{"formula": "bcc Fe", "case": "+1.5% biaxial strain in the (111) plane", "xc": "WC", "total magnetic moment per atom [Bohr magnetons per atom]": 2.09, "measured": "unstrained Fe (bcc, Im-3m): saturation moment per atom = 2.2 μB (0 K)"}
{"formula": "InAsNi₂O₆", "sg": "R3, no. 146", "xc": "PBE", "total magnetic moment per atom [Bohr magnetons per atom]": 0.01}
{"formula": "Mn₂CuAs₂O₈", "sg": "P2₁/c, no. 14", "xc": "r²SCAN", "total magnetic moment per atom [Bohr magnetons per atom]": 0.69}
{"formula": "CoAg", "sg": "P6̄m2, no. 187", "case": "-3.6% uniaxial strain along [1-100], other dimensions held", "xc": "PBEsol", "total magnetic moment per atom [Bohr magnetons per atom]": 0.84}
{"formula": "Li2CoCl4", "sg": "Cmmm", "case": "+1.5% uniaxial strain along [010]", "xc": "PBE", "total magnetic moment per atom [Bohr magnetons per atom]": 0.43, "measured": "unstrained Li2CoCl4 (Cmmm): saturation moment per atom = 0.34 μB (powder, in a saturating field, 2.5 K, SQUID magnetisation at 70 kOe)"}
{"formula": "Fe4HgPb", "sg": "P-6m2", "xc": "PBEsol", "remark": "doubtful", "total magnetic moment per atom [Bohr magnetons per atom]": 1.64}
{"formula": "Mn₄Ni₃Pd", "sg": "Im3̄m, no. 229", "case": "at 12 GPa", "xc": "PBEsol", "total magnetic moment per atom [Bohr magnetons per atom]": 0.00}
{"formula": "Pb₂RuSnO₆", "sg": "P4/mmm, no. 123", "xc": "r²SCAN", "total magnetic moment per atom [Bohr magnetons per atom]": 0.21}
{"formula": "MnZn", "sg": "Pm-3m", "case": "on the lattice of AgZn", "xc": "PBE", "total magnetic moment per atom [Bohr magnetons per atom]": 1.80}
{"formula": "MnHg₂Sn₂", "sg": "Fmmm, no. 69", "xc": "vdW-DF-C09", "total magnetic moment per atom [Bohr magnetons per atom]": 0.18}
{"formula": "L11 NiCu", "sg": "R3̄m, no. 166", "xc": "LAK", "total magnetic moment per atom [Bohr magnetons per atom]": 0.28}
{"formula": "FeCoPdAu", "sg": "Pmmm", "xc": "r²SCAN", "total magnetic moment per atom [Bohr magnetons per atom]": 1.39}
{"formula": "Hf₂FePt₃", "sg": "R3̄m, no. 166", "xc": "r²SCAN", "total magnetic moment per atom [Bohr magnetons per atom]": 0.37}
{"formula": "MnFe₂Pd₄Pt₅", "sg": "Pmm2, no. 25", "case": "-1% uniaxial strain along [010]", "xc": "PBEsol", "total magnetic moment per atom [Bohr magnetons per atom]": 1.08}
{"formula": "PbVGe₂", "sg": "P3m1, no. 156", "xc": "r²SCAN", "total magnetic moment per atom [Bohr magnetons per atom]": 0.59}
{"formula": "CrNbSe₄", "sg": "Cmmm, no. 65", "xc": "PBEsol", "total magnetic moment per atom [Bohr magnetons per atom]": 0.44}
{"formula": "FeCo2NiB2", "sg": "Cm", "case": "+2% biaxial strain in the (010) plane", "xc": "LAK", "total magnetic moment per atom [Bohr magnetons per atom]": 0.98}
{"formula": "IrCo", "sg": "R3̄m, no. 166", "case": "-2.4% biaxial strain in the (0001) plane", "xc": "PBE", "total magnetic moment per atom [Bohr magnetons per atom]": 0.00}
{"formula": "Li₂TaOsO₆", "sg": "R3, no. 146", "case": "-1.2% biaxial strain in the (0001) plane", "xc": "LDA", "total magnetic moment per atom [Bohr magnetons per atom]": 0.17}
{"formula": "MgNiO₂", "sg": "P3m1, no. 156", "xc": "AM05", "total magnetic moment per atom [Bohr magnetons per atom]": 0.50}
{"formula": "Fe₂IrPd", "sg": "P4/mmm, no. 123", "case": "+1.6% biaxial strain in the (001) plane, other dimensions held", "xc": "RPBE", "total magnetic moment per atom [Bohr magnetons per atom]": 0.00}
{"formula": "CoNi", "sg": "P4/mmm, no. 123", "xc": "r²SCAN", "total magnetic moment per atom [Bohr magnetons per atom]": 1.26, "measured": "Co0.5Ni0.5 (alloy, Fm-3m): saturation moment per atom = 1.14 μB"}
{"formula": "BiNiO₃", "sg": "R3c, no. 161", "case": "spins ferromagnetic", "xc": "r²SCAN0", "remark": "doubtful", "total magnetic moment per atom [Bohr magnetons per atom]": 0.20}
{"formula": "Co4N", "sg": "Pm-3m", "xc": "PBEsol", "total magnetic moment per atom [Bohr magnetons per atom]": 1.23}
{"formula": "Bi₂FeAlO₆", "sg": "R3, no. 146", "case": "-1.2% uniaxial strain along [1-100]", "xc": "PBE", "remark": "not the ground state", "total magnetic moment per atom [Bohr magnetons per atom]": 0.50}
{"formula": "CuScPCl", "sg": "R3m, no. 160", "case": "on the lattice of CuScAsCl", "xc": "PBE+D3(BJ)", "total magnetic moment per atom [Bohr magnetons per atom]": 0.11}
{"formula": "MnPtSb", "sg": "F-43m", "xc": "PBE", "total magnetic moment per atom [Bohr magnetons per atom]": 1.35, "measured": "net moment = 1.37 μB/atom (at 2 K, by SQUID magnetometry, on a single crystal)"}
{"formula": "half-Heusler GdPtBi", "xc": "HSE06", "total magnetic moment per atom [Bohr magnetons per atom]": 2.34, "measured": "saturation moment per atom = 2.167 μB (single crystal, in a saturating field, 1.4 K, high-field magnetisation)"}
{"formula": "CuFeOTe", "sg": "P4/nmm, no. 129", "case": "+1.2% biaxial strain in the (001) plane", "xc": "rev-vdW-DF2", "total magnetic moment per atom [Bohr magnetons per atom]": 0.90}
{"formula": "TiBiFe₂O₆", "sg": "R3, no. 146", "xc": "r²SCAN+rVV10", "remark": "not the ground state", "total magnetic moment per atom [Bohr magnetons per atom]": 0.90}
{"formula": "Ca2FeMoAs4", "sg": "P-4m2", "case": "at 6 GPa", "xc": "r²SCAN", "total magnetic moment per atom [Bohr magnetons per atom]": 0.31}
{"formula": "MnFeNi₂", "sg": "Pmmm, no. 47", "case": "on the lattice of MnFePt2", "xc": "revPBE", "total magnetic moment per atom [Bohr magnetons per atom]": 0.00}